Simulation summary

We ran PBE on gamma′-Fe4C in Pm-3m and found that its net magnetization is 1.61 μ_B/atom.
We ran revPBE on In2GaAlN4 in P3m1 (pressurized to 9 GPa) and found that its calculated band gap is 0.77 eV.
When niobium ditelluride (NbTe2) in R3m (lattice parameters set to MoTe2 values) is calculated with rev-vdW-DF2, the D(E) averaged from about 0.2 eV below to about 0.2 eV above E_F is 1.107 states/eV per atom and the avg. Fermi velocity v_F is 2.002 10⁵ m/s.
When 4H-silicon carbide (P63mc (form 1) before relaxation) is calculated with PBEsol, the V/N is 10.4 Å³/atom. In experiments on SiC (R3m), the volume is 10.36 Å³/atom (diffraction).
When a two-dimensional crystal of arsenic telluride (As2Te3) (both in-plane lattice constants changed by +0.8%) is calculated with PBEsol, the average nearest-neighbor distance is 2.718 angstrom, the separation of the outermost nuclei along the surface normal is 5.954 angstrom, the min. Te–1NN distance is 2.637 angstrom and the largest Te–ligand distance in the first coordination shell is 3.210 angstrom.
When ordered Si0.5Sn0.5 in P6_3mc is calculated with MS2, the directionally averaged hole effective mass (harmonic mean) is 0.163 m_0.
When CoNiGe4 in R-3m (+1% uniaxial strain along [0001]) is calculated with PBEsol, the cell parameter a is 3.959 angstrom, the lattice constant c is 19.68 angstrom, the crystallographic density D_x is 7.611 g/cm3, the average nearest-neighbor distance is 2.423 angstrom, the min. Ni–1NN distance is 2.443 angstrom and the largest Ni–ligand distance in the first coordination shell is 2.482 angstrom.
When CaZnO2 in R3m is calculated with PBEsol, the formation energy from the elements is -2.07 eV per atom.
When LaTiTaO6 in Pna21 is calculated with PBE (remark: doubtful), the m_e* is 2.32 m_0.
We ran SevenNet-l3i5+D3(BJ) (machine-learned potential) on tetradymite-type Sb2SeTe2 in R-3m (+1% biaxial strain in the (0001) plane) and found that its E_strained − E_unstrained is 0.970 meV atom⁻¹ and its average of the two in-plane principal stresses (tension taken as positive) is 0.519 GPa.
We ran MS2 on L10 PtZn ((001)-plane biaxial strain: -3.6%, cell clamped out of plane) and found that its calculated band gap is 0.00 eV.
When CoCuC2 in Amm2 (pressurized to 4.5 GPa) is calculated with RPBE (remark: doubtful: the run may have ended in a false, metastable or unconverged electronic or spin state), the D(E) averaged from about 0.2 eV below to about 0.2 eV above E_F is 0.569 states/eV per atom and the avg. Fermi velocity v_F is 2.932 10⁵ m/s.
When Ge5Si in Imm2 (-0.75% isotropic strain within the (001) plane) is calculated with mBJ, the directionally averaged hole effective mass (harmonic mean) is 0.145 m_0.
When NbMn in R-3m is calculated with LDA, the D(E) averaged from about 0.2 eV below to about 0.2 eV above E_F is 0.953 states/eV per atom and the avg. Fermi velocity v_F is 4.709 10⁵ m/s.
When Ca3SSe2 in P-6m2 is calculated with LDA (remark: doubtful: it includes the strain energy of another functional's geometry), the formation energy from the elements is -2.08 eV per atom.
We ran HSE06 on a two-dimensional crystal of Ge2SbAlS5 (both in-plane lattice constants changed by +1.6%) (remark: doubtful) and found that its E_vac − E_VBM is 5.17 eV.
When YAlO3 in R-3 (at 8 GPa) is calculated with HSE06@PBE, the calculated band gap is 6.68 eV.
When Pt4SiHf3 in Pm is calculated with r2SCAN, the formation energy from the elements is -1.04 eV per atom.
When Ni2TaSi in P4mm is calculated with PBE, the lowest zone-centre optic mode frequency (negative when imaginary) is 122.0 1/cm.
We ran PBEsol on ZrNbSi2 in Pmmm and found that its avg. Fermi velocity v_F is 5.162 10⁵ m/s.
We ran r2SCAN+rVV10 on MgSnS2 in P4/nmm (at 6 GPa) and found that its calculated minimum direct energy gap is 1.329 eV.
We ran PBE on CoPd3Cu2Sn6 in P-3m1 (lattice parameters set to CoAg3Cu2Sn6 values) and found that its calculated band gap is 0.00 eV.
When ScInAl2N4 in I-4 (+1.2% axial strain in the [001] direction) is calculated with PBEsol, the E_strained − E_unstrained is 0.514 meV atom⁻¹ and the uniaxial stress (tension positive) is 1.172 GPa.
When RbNa5S6 in Amm2 is calculated with WC, the V/N is 24.5 Å³/atom.